DFT results

We ran DFT (PBEsol) on chalcopyrite MgSnAs2 and found that its volume is 27.6 Å³ per atom. When PNbSb2O10 (space group Pm) is calculated with SevenNet-l3i5 (machine-learned potential), the volume is 14.5 Å³ per atom. We ran DFT (PBE) on MgZnSnO4 (magnesium zinc tin oxide) (space group Pmma) and found that its volume is 12.0 Å³ per atom. We ran DFT (PBE) on Ba4MgCdSn2 (space group R-3m) and found that its volume is 38.6 Å³ per atom. When ordered PtGe0.375Si0.625 (space group Pm) (biaxially strained by +1% in the (001) plane) is calculated with SevenNet-l3i5 (machine-learned potential), the volume is 16.1 Å³ per atom. We ran PBE+D3(BJ) on mitrofanovite Pt3Te4 (space group R-3m) (+3% biaxial strain in the (0001) plane) and found that its volume is 23.6 Å³ per atom. Measurements on unstrained Pt3Te4 (R-3m) find a volume of 23.21 Å³/atom (diffraction). When In2CrO6 (indium chromium oxide) (space group P-31m) (uniaxial strain ε = +1.5% along [0001]) is calculated with MACE-MPA-0+D3(BJ) (machine-learned potential), the volume is 11.9 Å³ per atom. When In2Bi (space group P63/mmc) is calculated with PET-OMAD-S (machine-learned potential), the volume is 27.9 Å³ per atom. We ran DFT (PBE) on ordered In0.5Ga1.5O3 (space group Cm) (biaxially strained by +3% in the (001) plane) and found that its volume is 12.4 Å³ per atom. When InGaSe2 (space group R3m) (+1% biaxial strain in the (0001) plane) is calculated with PET-MAD-S 1.6+D3(BJ) (machine-learned potential), the volume is 27.1 Å³ per atom. When AlBP2 (space group P-4m2) is calculated with DFT (PBE), the volume is 16.2 Å³ per atom. We ran rev-vdW-DF2 on ordered InTe0.5Se0.5 (space group P4/mmm) (at 3 GPa) and found that its volume is 24.9 Å³ per atom. When Mg2TiZrO6 (magnesium titanium zirconium oxide) (space group R3) is calculated with DFT (PBE), the volume is 11.4 Å³ per atom. We ran DFT (PBEsol) on Co3Ni3P2As4 (space group Cm) and found that its volume is 12.9 Å³ per atom. We ran SevenNet-l3i5 (machine-learned potential) on KScTi2O6 (potassium scandium titanium oxide) (space group Amm2) and found that its volume is 12.4 Å³ per atom. We ran MACE-MPA-0 (machine-learned potential) on ordered Ge0.875Sn0.125 (space group Cm) and found that its volume is 24.9 Å³ per atom.